MoWNbTe6 [Cm] by rVV10 => DOS within ~0.2 eV of EF 0.496 states/eV per atom
InRu4Nb3 [R-3m] by PET-MAD-S 1.6 (machine-learned potential) => B0 182 GPa
SiC2N4 [Pn-3m], +3.6% biaxial strain in the (111) plane by GW (G0W0 from HSE06) (remark: doubtful: the step to a band edge, which was taken from another method's bands, may not hold here) => calculated band gap Eg 6.9 eV
PtMnFe2 [Fm-3m] by DFT-LDA => DOS within ~0.2 eV of EF 1.322 states/eV per atom, average electron speed at the Fermi level 2.230 10⁵ m/s, DOS spin polarization near EF -4.24 %, largest on-site spin moment 2.660 μ_B
Ba4SrCaN2Bi2 [Cmmm] by DFT (PBEsol) => min. optical phonon freq. at Γ (imag. as negative) -31.56 cm⁻¹
ZrMoSeTe3 [P3m1] by r2SCAN+rVV10 (remark: doubtful: it includes the strain energy of another functional's geometry) => E_form -0.7 eV/atom
SrRuAl2 [Cmcm] by r2SCAN meta-GGA => ρ 4.541 g/cc, average nearest-neighbour interatomic distance 2.685 angstrom, cell length a 4.204 angstrom, cell length b 11.62 angstrom, lattice parameter c 7.269 angstrom, avg. NN distance at the Ru site (6 neighbors) 2.535 angstrom
PbNi9Fe2 [P4/mmm], on the lattice of Fe2Ni9Ge by r2SCAN meta-GGA => DOS within ~0.4 eV of EF 0.548 states/eV per atom, DOS spin polarization near EF -46.11 %, GH 110.4 GPa, E_Hill 290.3 GPa, C11 367.3 GPa, C12 219.6 GPa
infinite-layer NiNdO2 by DFT (PBEsol) => atomic volume 12 Å³ per atom [experiment: volume 12.61 Å³/atom (diffraction)]
TiGeSe [P4/nmm] by PET-MAD-S 1.6 (machine-learned potential) => E_form -0.9 eV/atom
3R-TaS2 [R3m], -1% biaxial strain in the (0001) plane by r2SCAN+D3(BJ) => out-of-plane strain normal to (0001) 0.234 %
Ru9Hf2Sc [R-3m] by r2SCAN meta-GGA => DOS within ~0.4 eV of EF 1.124 states/eV per atom
AlLiSe2 [R3m] by SevenNet-0 (machine-learned potential) => B0 32 GPa
Mg4KPAs2 [P4/mmm], at 3 GPa by TASK (remark: doubtful) => directionally averaged hole effective mass (harmonic mean) 0.629 m_e
C12H12CrO6 [R3], at 0.5 GPa by EV93 (remark: doubtful: the result may have an error that comes from the set-up or the analysis) => electron band mass 5.95 m_e
V2WS4Se2 [P3m1] by rev-vdW-DF2 => E_form -0.9 eV/atom